When Sb2RuTiO6 (C2/m, monoclinic) is calculated with DFT (PBEsol), the enthalpy of formation is -1.43 eV atom⁻¹.

We ran DFT (r2SCAN) on ordered BaIn2.5Al1.5 (P-4m2, tetragonal) (+1.5% (001) biaxial strain, out-of-plane dimension fixed) and found that its average nearest-neighbor distance is 3.010 angstrom, its minimum distance from Al to its nearest neighbors is 2.750 angstrom and its maximum first-shell Al–neighbour separation r_max is 2.833 angstrom.

When C2Cl16Si6 (P-1, triclinic) (P = 3 GPa) is calculated with HSE06+D3, the atomic volume is 21.5 Å3/atom.

We ran PET-OMAD-S (machine-learned potential) on Sn3CGe2 (P-4m2, tetragonal) (-0.75% [001] uniaxial strain) and found that its strain-induced change in total energy is 0.304 meV per atom and its tension-positive uniaxial stress is -0.515 GPa.

We ran DFT (PBEsol) on NiSn4 (P3_121, trigonal) (at the lattice parameters of IrSn4) and found that its electronic DOS in a window of about ±0.4 eV centered on the Fermi energy is 0.451 states/eV per atom, its Voigt–Reuss–Hill shear modulus is 24.90 GPa, its isotropic Young's modulus in the Voigt–Reuss–Hill (VRH) scheme is 65.99 GPa, its C11 is 92.33 GPa, its C12 is 47.63 GPa and its C13 is 43.98 GPa.

We ran PET-OMat-S (machine-learned potential) on trirutile CuTa2O6 (-4.5% [110] uniaxial strain) and found that its atomic volume is 11.5 Å3/atom.

We ran DFT (r2SCAN) on Sn2GePb (P-6m2, hexagonal) and found that its electronic DOS in a window of about ±0.2 eV centered on the Fermi energy is 0.146 states/eV per atom.

We ran DFT (PBEsol) on CsAlTe2 (C2/c, monoclinic) and found that its bulk modulus B is 12 GPa.

When In6N5As (P31m) is calculated with GFN1-xTB (tight binding), the atomic volume is 18.4 Å3/atom.

When RbKCuAs (P2_1/m, monoclinic) is calculated with hybrid DFT (HSE06) (remark: doubtful), the hole effective mass m_h* harmonically averaged over directions is 2.421 m0.

We ran DFT (PBEsol) on MoCr4In (F-43m) and found that its enthalpy of formation is 0.14 eV atom⁻¹.

We ran PET-OMat-S (machine-learned potential) on ordered Mo0.5W0.5N (P-6m2, hexagonal) (P = 5 GPa) and found that its atomic volume is 10.1 Å3/atom.

When Hf3Pt2FeAl3 (P-62m) is calculated with hybrid DFT (HSE06), the softest optical mode frequency at q = 0 (negative if unstable) is -221.7 cm-1.

When c-Hf3N4 (+1.2% [111] uniaxial strain) is calculated with DFT (r2SCAN), the atomic volume is 10.8 Å3/atom. Experiment gives unstrained Hf3N4 (I-43d) a volume of 10.75 Å³/atom (diffraction).

We ran r2SCAN+rVV10 on Mn2CoSi (F-43m, cubic) (at the lattice parameters of Mn2CoZn) and found that its electronic DOS in a window of about ±0.2 eV centered on the Fermi energy is 0.619 states/eV per atom, its average electron speed at the Fermi level is 3.582 10⁵ m/s, its spin polarization near E_F is -42.22 % and its highest spin moment of any atom is 3.715 Bohr magnetons.

We ran HLE17 on In3Y4BN8 (P3m1, trigonal) and found that its effective mass of electrons is 0.11 m0.

We ran hybrid DFT (HSE06) on Mg3ZnSTe3 (R3m, rhombohedral) and found that its strong-absorption onset (α = 10 μm⁻¹) is 3.681 eV, its R(589 nm) is 18.30 %, its real refractive index (589 nm) is 2.496, its extinction coefficient k at 589 nm is 0.001, its real refractive index (193 nm) is 2.024 and its extinction coefficient k at 193 nm is 1.937.

When AgGaSe2 (P-4m2, tetragonal) is calculated with hybrid DFT (HSE06), the calculated minimum direct band gap is 0.937 eV. Experiment gives AgGaSe2 (I-42d) a band gap of 1.8 eV (powder, optical band gap).

When GeSb2SeTe3 (Pm, monoclinic) ((001) biaxial strain, ε = -2%) is calculated with rev-vdW-DF2, the maximum first-shell Sb–neighbour separation r_max is 3.174 angstrom and the out-of-plane strain ε_⊥ for the (001) orientation is 2.321 %.

We ran MACE-MPA-0 (machine-learned potential) on MgBeZn2S4 (I-42m, tetragonal) and found that its Voigt–Reuss–Hill shear modulus is 32.33 GPa, its isotropic Young's modulus in the Voigt–Reuss–Hill (VRH) scheme is 84.29 GPa, its C11 is 101.9 GPa, its C12 is 59.47 GPa, its C13 is 58.42 GPa and its C33 is 88.84 GPa.

When Ti4MoGeSi2 (Imm2, orthorhombic) ((001) biaxial strain, ε = +1.2%) is calculated with HISS, the calculated band gap E_g is 0.00 eV.

We ran rigid-ion Morse (force field) on paraelectric BaAl2O4 ((0001) biaxial strain, ε = -2.4%) and found that its strain-induced change in total energy is 9.563 meV per atom and its average in-plane stress (tensile positive) is -4.511 GPa.

We ran r2SCAN+rVV10 on WTiMo2Te8 (Imm2, orthorhombic) and found that its length of lattice vector a is 3.580 angstrom, its unit-cell edge length b is 28.07 angstrom, its c lattice constant is 6.242 angstrom, its mass per unit volume is 7.647 g/cm3 and its average nearest-neighbor distance is 2.732 angstrom.

We ran vdW-DF-C09 on Ni12AlBi3 (P4/mmm, tetragonal) and found that its electronic DOS in a window of about ±0.4 eV centered on the Fermi energy is 0.782 states/eV per atom.